rock-salt SnP [Fm-3m] / DFT-r2SCAN / density of electronic states g(E) within roughly 0.2 eV on either side of the Fermi level 0.304 states/eV per atom / ⟨vF⟩ 14.34 10⁵ m/s
SnGe3 [P63mc], +0.5% isotropic strain within the (0001) plane / DFT-r2SCAN (remark: without LO-TO splitting) / highest Γ-point phonon frequency 261 cm⁻¹
VHf2TaO8 [Cmm2] / DFT-PBEsol / total magnetic moment per atom 0.17 Bohr magnetons per atom
Sn2Si4C5Ge [Pm] / DFT-PBE / min. C–1NN distance 1.879 angstrom / first-shell C bond distance (max.) 2.222 angstrom
MoTiS4 [P-3m1], +1.5% isotropic strain within the (0001) plane / GFN1-xTB (tight binding) (remark: doubtful: it relaxed to a cell whose proportions differ from the given one's by over 8%) / average volume per atom 18.0 A^3/atom
YInBN3 [I4mm] / mBJ (remark: doubtful) / direction-averaged hole mass mh (harmonic mean) 0.731 m0
cubic strontium stannate, at p = 7.5 GPa / DFT-r2SCAN / electron effective mass m* 0.23 m0
Cd2Ru2O7 [Fd-3m] / WC / density of electronic states g(E) within roughly 0.4 eV on either side of the Fermi level 0.664 states/eV per atom
antifluorite Rb2Se [Fm-3m] / DFT-PBEsol / theoretical density 3.295 g/cm³ / average nearest-neighbor distance 3.446 angstrom / a-axis lattice constant 7.957 angstrom / avg. NN distance at the Se site (8 neighbors) 3.446 angstrom [observed: density = 3.22 g/cm³ (cubic, 298 K), a = 8.01 Å (quoted from the D'Ans-Lax handbook)]
ZnFeC2O6 [R-3] / PET-OMat-S (machine-learned potential) / c44 36.41 GPa
Ba2SnTiO6 [P4/mmm], -1.6% biaxial strain in the (001) plane / DFT-PBE / a-axis lattice constant 5.710 angstrom / lattice parameter c 4.174 angstrom / theoretical density 6.554 g/cm³ / average nearest-neighbor distance 2.177 angstrom / min. Sn–1NN distance 2.075 angstrom / first-shell Sn bond distance (max.) 2.087 angstrom
K2ClBr [R-3m], -2% isotropic strain within the (0001) plane / vdW-DF2 / strain energy Es 2.127 meV atom⁻¹ / avg. in-plane stress (+ = tension) -0.502 GPa
Ni3Cu3Sn2 [Pmm2], -0.5% biaxial strain in the (001) plane / DFT-PBEsol / average volume per atom 13.1 A^3/atom
Ag5In3Sb4 [Pmm2] / DFT-PBEsol / density of electronic states g(E) within roughly 0.4 eV on either side of the Fermi level 0.379 states/eV per atom
B2 AuZn, +1% isotropic strain within the (001) plane / AM05 / density of electronic states g(E) within roughly 0.2 eV on either side of the Fermi level 0.231 states/eV per atom / ⟨vF⟩ 14.88 10⁵ m/s / strain energy Es -0.059 meV atom⁻¹ / avg. in-plane stress (+ = tension) 0.252 GPa
BiSbSeTe2 [Cm], -3% isotropic strain within the (001) plane / PBE+D3(BJ) / first-shell Se bond distance (max.) 3.087 angstrom / out-of-plane strain normal to (001) 2.805 %